Calculations on KLi2Sb (P6_3/mmc) with r2SCAN yield an E_f of -0.68 eV/atom.
With r2SCAN+rVV10, we obtain for LiAlSi (F-43m) an atomic volume of 17.2 Å3/atom. In the lab, it shows a volume of 17.38 Å³/atom (diffraction).
Calculations on MgRhIn2 (Fm-3m) with BEEF-vdW yield an E_f of -0.15 eV/atom.
Calculations on Cs2KPd2 (R-3) with r2SCAN yield an atomic volume of 40.0 Å3/atom.
With the study of a defect (r2SCAN+rVV10, against HSE06's band edges), we obtain for Te on I's site in Cs2ZnI4 (P21/m) an energy of formation of the defect with the Fermi energy at the gap centre, in the growth limit that favours it of 1.35 eV.
With our DFT code (r2SCAN), we obtain for MoSe2:Nb ([Nb] = 10^20.3 cm⁻³, growth temperature 700 °C, anion share 0.65) a log₁₀ of the valence-band hole concentration in cm⁻³ of 20.30, a thermal ionisation energy of the acceptor of 0.0840 eV and a supersaturation Δμ of -0.170 eV.
Calculations on the CAN-structured AlPO4 molecular sieve under 3 bar at 325 K (pure CF4) with our DFT code (PBE-D4) yield a heat of adsorption of 35.4 kJ/mol, an activation barrier for intracrystalline diffusion of 0.170 RT and a decimal logarithm of the adsorption Henry coefficient in mmol·g⁻¹·bar⁻¹ of 1.45.
With r2SCAN, we obtain for SrHgI (R-3m) a net magnetization of 0.00 μB per atom.
Calculations on RbLiWO4 (I-4) with r2SCAN yield a density of 4.33 g/cm³, a decomposition energy (negative if stable) of -12 meV/atom and a cohesive energy (E_coh) of 5.50 eV/atom.
With our DFT code (LDA), we obtain for ⅔ H + ⅓ OH on diamond (111) at −0.7% strain a grafting energy (ΔE_graft) of 0.261 eV per site and an ionisation potential I_p of 4.07 eV.
With r2SCAN, we obtain for the (001) facet of La2OsRhGe2 (P-4m2) a surface formation energy of 0.44 J m-2.
With r2SCAN+rVV10, we obtain for the (112) surface of Pt5GaP (P4/mmm) an electron work function of 5.39 eV.
Calculations on the (110) facet of ZrAu2Hg (Fm-3m) with r2SCAN yield a surface formation energy of 1.21 J m-2.
Calculations on In4As3Sb at −1% strain with VASP (mBJ) yield a radiative B coefficient of 0.107 10⁻¹⁰ cm³/s, a log₁₀ C_n (direct Auger) of -25.84 cm⁶/s and an intervalley separation from Γ to the lowest X or L valley of 0.830 eV.
With VASP (r2SCAN), we obtain for Ge-doped GaAs (2×10¹⁶ cm⁻³) under +0.6% strain (remark: the next with an even envelope) a splitting ΔE to the next level of 19.1 meV.
Calculations on Al2TeO6 (P42/mnm) with r2SCAN yield an E_f of -2.38 eV/atom.
With r2SCAN, we obtain for UAl2Si2 (Cmmm) a net magnetization of 0.00 μB per atom.
With r2SCAN, we obtain for Y2O2(SO4) (C2/c) an atomic volume of 11.8 Å3/atom.
Calculations on Li2SiS3 (Cmc2_1) with r2SCAN+rVV10 yield a density of 1.98 g/cm³, a decomposition energy (negative if stable) of -14 meV/atom and a cohesive energy (E_coh) of 4.09 eV/atom. When it is measured, the density is 1.97 g/cm³ (equilibrium orthorhombic, calculated from lattice parameters).
With r2SCAN, we obtain for La2ZrS5 (Pnma) a net magnetization of 0.00 μB per atom.
With r2SCAN, we obtain for CoB (Pnma) an E_f of -0.29 eV/atom.
Calculations on L21 Ru2FeSn with r2SCAN yield a net magnetization of 1.09 μB per atom. In experiments on it, the saturation moment per atom is 0.825 μB (Heusler, 77 K, in a field of 7 kOe).
Calculations on the (102) facet of ThZnSbN (P4/nmm) with PET-MAD yield a MLIP transition-state energy for NH3 dissociation on MLIP-relaxed structures of -0.43 eV, an adsorption energy of intact NH3 from a machine-learned potential, with geometries optimized by the same potential of -1.06 eV and a machine-learned force field (MLFF) energy of side-by-side NH3 dissociation products at MLFF-optimized geometries of -0.94 eV.
Calculations on 1e15 cm⁻³ doped Al3GaAs3P of thickness 1.4 µm with diode avalanche simulation with ionisation coefficients from HSE06-matched PBE bands and PBE phonons yield a V_BD of 67.0 V.